According to DFT-PBE, Gd2O2Se (P-3m1) has a theoretical direct band gap of 1.71 eV. Experiment gives it a band gap of 3.6 eV (powder).
According to r2SCAN+rVV10, KTcF6 (R-3) (remark: the magnetic order is undecided) has a magnetic moment per atom of 0.25 μB per atom.
At the DFT-r2SCAN level, LaGdRhTe₃ (Cmcm, No. 63) shows an E_f of -1.37 eV/atom.
At the r2SCAN+rVV10 level, AgCo₂GaSe₄ (Pmn2₁, No. 31) shows a cell volume per atom of 22.6 Å3/atom.
At the DFT-r2SCAN level, ScB2C (Pbam) shows a ρ of 3.51 g cm⁻³, a ΔE vs. competing phases of 19 meV per atom, a cohesive energy of 6.66 eV/atom and a density of states at the Fermi energy of 0.20 per eV per atom.
At the DFT-r2SCAN level, HoNiC₂ (Amm2, No. 38) shows a ρ of 8.68 g cm⁻³, a ΔE vs. competing phases of -72 meV per atom and a density of states at the Fermi energy of 0.25 per eV per atom.
At the DFT-r2SCAN level, Cs₃AgCoO₄ (C2/m, No. 12) shows a cell volume per atom of 26.4 Å3/atom.
According to DFT-PBE, Gd3RhPt2Sn3 (P-62m) has a cell volume per atom of 22.1 Å3/atom.